Compound; Space group; System; Theory; Remark; Result; measured
zincblende magnesium selenide; -; Rh incorporated on the Mg sublattice (Rh_Mg), 3.7% Rh-doped; HSE; -; "computed widest DOS gap near the Fermi level EF 2.166 eV; computed energy gap between occupied and unoccupied states 2.166 eV; total spin moment per cell 3 Bohr magnetons; highest spin magnetic moment among all atomic sites 1.946 Bohr magnetons"; undoped MgSe (zincblende, F-43m): band gap = 4.0 eV
M-yttrium tantalate; C2/c; -; DD-r2SCANH; -; "computed widest DOS gap near the Fermi level EF 6.702 eV; computed energy gap between occupied and unoccupied states 6.702 eV"; optical gap = 5.0 eV (single crystal, absorption edge from Tauc plots of polarized transmittance)
O4V2Zn; R3m; neutral vanadium-site vacancy (v_V) (4-fold site), supercell of 28 atoms; r2SCAN50; -; "computed widest DOS gap near the Fermi level EF 3.530 eV; computed energy gap between occupied and unoccupied states 3.530 eV; total spin moment per cell 11 Bohr magnetons; highest spin magnetic moment among all atomic sites 1.659 Bohr magnetons"; -
ScSCl; Pmmn; Zr substituting for Sc, 1 in 8; HSE06+D3(BJ); -; "computed widest DOS gap near the Fermi level EF 2.643 eV; computed energy gap between occupied and unoccupied states 0.000 eV"; -
Ca4BiTe2Br; I4/mmm; Se substituting for Te, 1 in 10; r²SCAN; -; "computed widest DOS gap near the Fermi level EF 1.446 eV; computed energy gap between occupied and unoccupied states 1.446 eV"; -
Al4As3InP2; I-4m2; Ti incorporated on the In sublattice (Ti_In), site fraction 1/5; evGW0@r2SCAN; doubtful; computed widest DOS gap near the Fermi level EF 1.468 eV; -
BaO8TiV2; C2/m; -; GGA-PBEsol; -; "computed widest DOS gap near the Fermi level EF 2.392 eV; computed energy gap between occupied and unoccupied states 2.392 eV"; -
AuTlBr4; C2/m; -; HSE; -; "computed widest DOS gap near the Fermi level EF 2.026 eV; computed energy gap between occupied and unoccupied states 1.506 eV"; -
β-zinc diphosphide; P21/c; -; LAK; -; "computed widest DOS gap near the Fermi level EF 1.272 eV; computed energy gap between occupied and unoccupied states 1.272 eV"; band gap = 1.6 eV (beta, monoclinic, exciton optical spectroscopy)
Be2H3BO5; P1; -; PBE0-1/3; -; "computed widest DOS gap near the Fermi level EF 9.079 eV; computed energy gap between occupied and unoccupied states 9.079 eV"; -
H4Na2NiO10Se2; P-1; -; DD-r2SCANH; -; "computed widest DOS gap near the Fermi level EF 7.428 eV; computed energy gap between occupied and unoccupied states 7.428 eV; highest spin magnetic moment among all atomic sites 1.822 Bohr magnetons"; -
WO3; Pm-3m; Te substituting for W, 1 in 8; HSE; -; "computed widest DOS gap near the Fermi level EF 1.676 eV; computed energy gap between occupied and unoccupied states 1.676 eV"; undoped WO3 (phase not stated): band gap = 2.8 eV (orthorhombic)